{"formula": "Sn4S3Se", "sg": "Amm2, No. 38", "case": "pressurized to 1.5 GPa", "xc": "GW (G₀W₀@HSE06)", "theoretical band gap [eV]": 0.52, "expt.": "SnS0.75Se0.25 (alloy, orthorhombic, Pnma): smallest direct gap 1.2 eV (film, UV-Vis transmission)"}
{"formula": "Ni2Cu7Sn3", "sg": "P3m1, No. 156", "case": "pressurized to 20 GPa", "xc": "DFT-PBEsol", "density of states within about 0.4 eV of the Fermi level [states/eV per atom]": 0.285}
{"formula": "Pb", "sg": "Im-3m", "xc": "DFT-PBEsol", "volume [Å³ per atom]": 29.8, "expt.": "Pb (Fm-3m): volume 30.32 Å³/atom (diffraction)"}
{"formula": "V2GeO6", "sg": "C2/m, No. 12", "case": "spin-paired calculation", "xc": "DFT-PBEsol", "volume [Å³ per atom]": 10.0}
{"formula": "SiH8", "sg": "I-4m2, No. 119", "case": "pressurized to 1 GPa", "xc": "DFT (LDA)", "hole mass (harmonic mean over directions) [m_e]": 1.142}
{"formula": "Ba2Cu4Sn3Bi", "sg": "P-4m2, No. 115", "case": "using the Ba2Pd4Sn3Bi cell parameters", "xc": "DFT (LDA)", "theoretical band gap [eV]": 0.00}
{"formula": "Al3CdBi", "sg": "P21/m", "xc": "DFT-PBEsol", "mean distance from the Al site to its 12 nearest neighbours [Å]": 3.097}
{"formula": "CrFe3PtNi", "sg": "Pm", "xc": "vdW-DF2", "remark": "doubtful: it includes the strain energy of another functional's geometry", "formation energy [eV per atom]": 0.15}
{"formula": "Al2GeS", "sg": "I-42d, No. 122", "case": "pressurized to 6 GPa", "xc": "DFT-HSE06", "theoretical band gap [eV]": 1.62}
{"formula": "C10H10F6IN2P", "sg": "C2/m, No. 12", "xc": "HSE06+D3", "theoretical band gap [eV]": 4.74}
{"formula": "MgZn3S4", "sg": "P3m1, No. 156", "xc": "DFT-PBEsol", "static dielectric constant": 8.4}
{"formula": "FeCl2F6", "sg": "R-3", "case": "at 1.5 GPa", "xc": "rev-vdW-DF2", "density of states within about 0.2 eV of the Fermi level [states/eV per atom]": 0.560, "spin polarisation near the Fermi level [%]": 96.47, "largest spin moment on one atom [μB]": 2.218}
{"formula": "TiVO4", "sg": "I41md, No. 109", "case": "+2% strain applied along the [100] axis", "xc": "DFT-r2SCAN", "magnetic moment [μB per atom]": 0.17}
{"formula": "BaCaTi2O6", "sg": "Pmm2, No. 25", "xc": "MACE-MPA-0 (machine-learned potential)", "volume [Å³ per atom]": 12.7}
{"formula": "FePd3Ni4", "sg": "Immm", "xc": "PET-OMat-S (machine-learned potential)", "formation energy [eV per atom]": -0.01}
{"formula": "InBN2", "sg": "P-6m2, No. 187", "case": "using the GaBN2 cell parameters", "xc": "DFT-HSE06", "density of states within about 0.2 eV of the Fermi level [states/eV per atom]": 0.110}